First-principles data

## α-strontium metasilicate in C2/c, #15
HSEsol results
lattice constant a: 12.249 Å
lattice constant b: 7.096 Å
lattice constant c: 10.803 Å
cell angle β: 111.63 degrees
measured: a = 12.305, b = 7.129, c = 10.861 Å (single crystal, single-crystal diffraction, on the paper's own axes)

## calcium dicarbide in I4/mmm, #139
DFT (PBE) results
lattice constant a: 3.888 Å
lattice constant c: 6.387 Å
measured: a = 3.886, c = 6.401 Å (powder, diffraction)

## 1T-PtS2 in P-3m1
DFT (PBEsol) results
lattice constant a: 3.570 Å
lattice constant c: 4.798 Å
measured: a = 3.542, c = 5.043 Å (CdI2 type, single crystal)

## monoclinic chromous sulfide
r2SCAN+rVV10 results
lattice constant a: 3.754 Å
lattice constant b: 5.879 Å
lattice constant c: 6.001 Å
cell angle β: 99.57 degrees

## antimony selenide iodide in Pnma, #62
DFT (PBEsol) results
lattice constant a: 8.619 Å
lattice constant b: 4.092 Å
lattice constant c: 10.489 Å
measured: a = 8.708, b = 4.131, c = 10.422 Å (on the paper's own axes)

## In4Se3 in Pnnm
vdW-DF3-opt2 results
lattice constant a: 12.388 Å
lattice constant b: 15.262 Å
lattice constant c: 4.142 Å
measured: a = 15.287, b = 12.306, c = 4.08 Å (powder X-ray diffraction, on the paper's own axes)

## Bi2Ba3TeO9 in P-3c1, #165
r2SCAN+D4 results
lattice constant a: 6.199 Å
lattice constant c: 14.762 Å
measured: a = 6.183, c = 14.864 Å (diffraction)

## perovskite terbium scandate
revPBE+D3 results
lattice constant a: 5.732 Å
lattice constant b: 7.915 Å
lattice constant c: 5.435 Å
measured: a = 5.454, b = 5.723, c = 7.915 Å (orthorhombic perovskite, single crystal, Pbnm setting, on the paper's own axes)

## barium boride in Pm-3m, #221
r2SCAN+D4 results
lattice constant a: 4.256 Å
measured: a = 4.262 Å (cubic)

## tetraboron carbide in Cm, #8
r2SCAN meta-GGA results
lattice constant a: 8.756 Å
lattice constant b: 5.595 Å
lattice constant c: 5.048 Å
cell angle β: 118.83 degrees

## 3R-zirconium(II) chloride
PBE0 results
lattice constant a: 3.386 Å
lattice constant c: 22.313 Å
measured: a = 3.38 Å (3-layer polytype)

## ZnS2 in Pa-3
revPBE results
lattice constant a: 6.058 Å
measured: a = 5.954 Å

## lithium caesium sulphate in Pnma, #62
r2SCAN meta-GGA results
lattice constant a: 8.664 Å
lattice constant b: 5.456 Å
lattice constant c: 9.568 Å
measured: a = 8.82, b = 5.456, c = 9.456 Å (diffraction, on the paper's own axes)

## K2Mn(SO4)2·2H2O in P-1
RPBE results
remark: it relaxed far from the starting structure
lattice constant a: 6.994 Å
lattice constant b: 7.649 Å
lattice constant c: 11.421 Å
cell angle α: 78.43 degrees
cell angle β: 68.00 degrees
cell angle γ: 78.93 degrees

## Cs4Ge(P2Se6)2 in Pca21
LAK results
lattice constant a: 14.742 Å
lattice constant b: 7.735 Å
lattice constant c: 25.121 Å
measured: a = 14.327, b = 7.62, c = 24.63 Å (293 K, diffraction, on the paper's own axes)

## calcium boride in Pm-3m, #221
PBE0 results
lattice constant a: 4.134 Å
measured: a = 4.15 Å (CaB6 type (D21))

## fluorite cadmium difluoride in Fm-3m, #225
r2SCAN meta-GGA results
lattice constant a: 5.389 Å
measured: a = 5.388 Å

## cerium tritelluride in Cmcm, #63
r2SCAN meta-GGA results
lattice constant a: 4.414 Å
lattice constant b: 26.705 Å
lattice constant c: 4.413 Å
measured: b = 26.02 Å (single crystal, X-ray diffraction, on the paper's own axes)

## Ni3(BO3)2 in Pnnm
DFT (PBE) results
lattice constant a: 4.471 Å
lattice constant b: 5.473 Å
lattice constant c: 8.356 Å
measured: a = 4.459, b = 5.396, c = 8.297 Å (diffraction, on the paper's own axes)

## LaB4 in P4/mbm
r2SCAN meta-GGA results
lattice constant a: 7.322 Å
lattice constant c: 4.189 Å
measured: a = 7.32, c = 4.181 Å (tetragonal)

## BGSe in Pc, #7
r2SCAN0 results
lattice constant a: 7.664 Å
lattice constant b: 6.559 Å
lattice constant c: 14.833 Å
cell angle β: 120.90 degrees
measured: a = 7.625, b = 6.511, c = 14.702 Å (X-ray diffraction, on the paper's own axes)

## AuCu3-type Pd3La
vdW-DF3-opt2 results
lattice constant a: 4.188 Å
measured: a = 4.228 Å (diffraction)

## CsCl-type thallium monoiodide in Pm-3m, #221
r2SCAN-L results
lattice constant a: 4.256 Å
measured: a = 4.19 Å (B2, red high-temperature modification)

## rock-salt lanthanum mononitride in Fm-3m, #225
vdW-DF2 results
lattice constant a: 5.414 Å
measured: a = 5.3 Å (NaCl type)